Experimentally, ScFe6Ge6 (P6/mmm) has an ordered moment of 1.52 μB (for Fe, 2 K, powder neutron diffraction). DFT-r2SCAN predicts that ScFe6Ge6 in P6/mmm (AFM, alternating (0001) planes) has a density of states within about 0.4 eV of the Fermi energy of 0.419 states/eV per atom, a maximum spin magnetic moment on a single atom of 2.494 Bohr magnetons and an E − EFM (reference started ferromagnetic) of -20.88 meV per Fe atom. DFT-r2SCAN predicts that a sheet of Ga has a density of states within about 0.4 eV of the Fermi energy of 0.376 states/eV per atom and a largest normal-mode wavenumber at the simulation cell's Brillouin-zone center of 204.3 cm-1. SCAN predicts that ordered Hf0.5Zr0.5NbO4 in C222 (remark: doubtful) has a density of states within about 0.4 eV of the Fermi energy of 0.497 states/eV per atom. DFT-PBE gives Ti4GeSi7 in C2 (+1.2% shear strain between [001] and [010]) a density of states within about 0.4 eV of the Fermi energy of 0.369 states/eV per atom, a strain energy of 0.415 meV atom⁻¹ and a shear component of the stress tensor of 0.805 GPa.